DFT results

At the PET-OMat-S (machine-learned potential) level, orthorhombic Ir5Tl (Cmmm) (remark: without LO-TO splitting) shows a highest optical phonon frequency at Γ of 177 1/cm.
According to GGA-PBEsol, tetragonal Nb2Ga (I4/mmm) (remark: without LO-TO splitting) has a highest optical phonon frequency at Γ of 212 1/cm.
According to PET-OMAD-S (machine-learned potential), tetragonal LiPN2 (I-42d) has a B0 of 134 GPa.
In the lab, unstrained Al4C3 (R-3m) shows a band gap of 2.0 eV (approximate value). At the WC level, rhombohedral aluminum carbide (R-3m) (uniaxial [11-20] strain of +3%) shows a calculated VBM–CBM gap of 0.84 eV.
According to r²SCAN, tetragonal SrMg2NSb (P4/mmm) has a calculated VBM–CBM gap of 0.00 eV.
At the PET-OMat-S (machine-learned potential) level, Sc6AlN7 (R-3) shows an elastic stiffness constant C44 of 135.6 GPa, a Poisson's ratio from the Hill-averaged bulk and shear moduli of 0.205, an aggregate compressional wave velocity VP of 9.660 km s⁻¹, a speed of sound (shear waves, polycrystal) of 5.886 km s⁻¹ and a ΘD (elastic) of 866.5 K.
At the GGA-PBEsol level, cubic Pt6Zn2N (Fm-3m) (keeping the Ni6Zn2N lattice) shows a density of electronic states g(E) within roughly 0.2 eV on either side of the Fermi level of 0.472 states/eV per atom.
At the MEAM (force field) level, A15 V3Pt (Pm-3n) ((001)-plane biaxial strain: +0.8%) shows an E_strained − E_unstrained of 1.721 meV per atom and a mean biaxial stress (tension positive) of 2.427 GPa.
At the PET-MAD-S 1.6+D3(BJ) (machine-learned potential) level, tetragonal Hg4SSe2Te (I-42m) (remark: without LO-TO splitting) shows a highest optical phonon frequency at Γ of 240 1/cm.
At the DFT-LDA level, KAgO2 (C2/c) shows a highest zone-center phonon frequency of the computed cell of 601.9 1/cm.
According to DFT-LDA, rhombohedral nickel(II) telluride (R-3m) (remark: without LO-TO splitting) has a highest optical phonon frequency at Γ of 253 1/cm.
In experiments on GeS2 (I-42d), the volume is 22.88 Å³/atom (diffraction). At the rVV10 level, hexagonal germanium disulfide (P6_3mc) shows an atomic volume of 20.4 Å3/atom.